compound; symmetry; system; method; remark; result; expt.
YScInN3; P3m1; -; AM05; -; electron effective mass 0.47 m_e; -
ordered Sn0.125Si0.875; I-42m; in the GeSi7 lattice; DFT-r2SCAN; -; "shear modulus (Hill average) 62.48 GPa; Young's modulus (Hill average) 158.1 GPa; elastic constant C11 174.0 GPa; elastic constant C12 81.77 GPa; elastic constant C13 81.46 GPa"; -
CsSrBr3 (cesium strontium bromide); Pnma; (001) plane strained biaxially by +3%, remaining dimensions unchanged; DFT-PBE; -; electron effective mass 0.37 m_e; -
BaPbZrNbO6; F-43m; -; DFT-PBEsol; -; formation energy -2.71 eV/atom; -
rock-salt sodium fluoride; -; at 6 gigapascals; DFT-r2SCAN; -; "lattice constant a 4.445 Å; density 3.175 g/cm³; mean distance to the nearest neighbour 2.223 Å; shortest distance from F to its first shell of neighbours 2.223 Å; longest distance from F to its first shell of neighbours 2.223 Å; change in volume -8.681 %"; NaF (Fm-3m) at ambient pressure: a = 4.62 Å (298 K, x-ray diffraction), density = 2.806 g/cm³
Mo3TaS8; P-6m2; -; PBE+D3(BJ); -; volume 17.6 Å³/atom; -
InB3N3As; Pmm2; at 1 gigapascals; PBE+D3(BJ); -; volume 17.4 Å³/atom; -
Ge4WSnO8; P2/m; -; MACE-MPA-0 (machine-learned potential); doubtful: it relaxed to a cell whose proportions differ from the given one's by over 8%; "shear modulus (Hill average) 24.88 GPa; Young's modulus (Hill average) 66.58 GPa; Poisson's ratio (Hill average) 0.338; longitudinal speed of sound in a polycrystal 4.299 km/s; transverse speed of sound in a polycrystal 2.125 km/s; elastic Debye temperature 284.7 K"; -
GaAl2AsSb2; P3m1; -; revPBE; -; computed band gap 0.39 eV; -
TaVO5; Cmcm; at 2 gigapascals; DFT-r2SCAN; -; "lattice constant a 6.948 Å; lattice constant b 8.829 Å; lattice constant c 7.035 Å; density 4.800 g/cm³; mean distance to the nearest neighbour 1.802 Å; shortest distance from O to its first shell of neighbours 1.748 Å"; -
ScAlO3 (scandium orthoaluminate); R32; at 8 gigapascals; DFT (LDA); -; electron effective mass 1.77 m_e; -
ordered Ge0.125Si0.875C; P3m1; uniaxially strained by -0.75% along [0001]; DFT-PBE; -; electron effective mass 0.35 m_e; -
Ba2YTaF12; C222; -2% uniaxial strain along [010]; PET-OMat-S (machine-learned potential); -; volume 16.0 Å³/atom; -
ordered Hf0.25Ti0.75O2; Immm; -; MACE-MPA-0 (machine-learned potential); -; volume 11.2 Å³/atom; -
Cu3TaSe4; P-43m; -; DFT-PBEsol; -; volume 22.0 Å³/atom; -
GeS2 (germanium disulphide); P4_2/nmc; biaxial ε_∥ = -1.5%, (001) plane; HSE06@PBE; -; computed smallest direct gap 2.475 eV; -
CoFe; Cmmm; uniaxially strained by -1% along [001]; DFT-PBEsol; -; volume 10.8 Å³/atom; unstrained CoFe (Pm-3m): volume = 11.66 Å³/atom (diffraction)
Sc2In2AlGaN6; Pm; biaxial ε_∥ = -0.5%, (010) plane; DFT-PBE; -; computed smallest direct gap 1.746 eV; -
ordered AgTa0.5Nb0.5O3; C2; -; MACE-MPA-0 (machine-learned potential); -; volume 16.8 Å³/atom; -
Ge6Si5C; P3m1; at 20 gigapascals; GFN1-xTB (tight binding); -; density of states within about 0.4 eV of the Fermi level 0.115 states/eV per atom; -
ordered Cs0.5Na0.5PbI3; P4/mmm; -; PET-OMAD-S (machine-learned potential); -; formation energy -0.97 eV/atom; -
SnAsSe; -; freestanding sheet; PBE+D3(BJ); -; electron affinity 4.01 eV; -
FeRu; Pm-3m; biaxial ε_∥ = -1%, (001) plane; DFT-PBE; -; magnetic moment 0.00 μB/atom; -
CoNi3Si4; R3; uniaxially strained by -1% along [0001]; DFT-r2SCAN; -; volume 10.9 Å³/atom; -
Cu5S4Se; R3m; -; DFT-PBE; -; volume 18.3 Å³/atom; -
K2PdO2; Immm; -; DFT-PBEsol; -; elastic Debye temperature 245.6 K; -
AlB2N3; P3m1; -; r²SCAN+D3(BJ); doubtful: the gap is so narrow that the bands may be crossed or inverted; computed smallest direct gap 0.487 eV; -
InGa4AlN6; P3m1; -; GFN1-xTB (tight binding); -; volume 13.5 Å³/atom; -
TaWRu2; Pmmm; at 15 gigapascals; DFT (LDA); -; "density of states within about 0.2 eV of the Fermi level 0.952 states/eV per atom; mean Fermi velocity 4.683 10⁵ m/s"; -
TiNbMo2; Fm-3m; -; DFT-r2SCAN; -; "density of states at the Fermi level 1.146 states/eV per atom; mean Fermi velocity 4.957 10⁵ m/s; shear modulus (Hill average) 36.42 GPa; Young's modulus (Hill average) 103.0 GPa; elastic constant C11 292.6 GPa; elastic constant C12 154.4 GPa"; -
Sc2InN3; I4/mmm; uniaxially strained by -2.25% along [001]; DFT-PBE; -; "energy relative to the unstrained cell 5.104 meV/atom; uniaxial stress, positive in tension -6.089 GPa"; -
MgAl2SnO6; P-3m1; (0001) plane strained biaxially by -3%, remaining dimensions unchanged; DFT-HSE06; -; computed band gap 1.57 eV; -